How well do first-principles methods describe NaScO2 (R-3m)?

Lattice constant c
- calculated, hybrid DFT (HSE06): 18.88 Å
- experiment: 16.27 Å (diffraction)

Lattice constant a
- calculated, hybrid DFT (HSE06): 3.214 Å
- experiment: 3.166 Å (diffraction)

Volume
- calculated, hybrid DFT (HSE06): 14.07 Å³/atom
- calculated, B3LYP: 14.35 Å³/atom
- calculated, SevenNet-l3i5 (machine-learned potential): 14.51 Å³/atom
- calculated, PBEsol+U: 13.98 Å³/atom
- calculated, DFT (r2SCAN): 14.12 Å³/atom
- calculated, DFT (PBEsol): 14.07 Å³/atom
- calculated, r²SCAN+D3(BJ): 13.97 Å³/atom
- experiment: 11.77 Å³/atom (diffraction)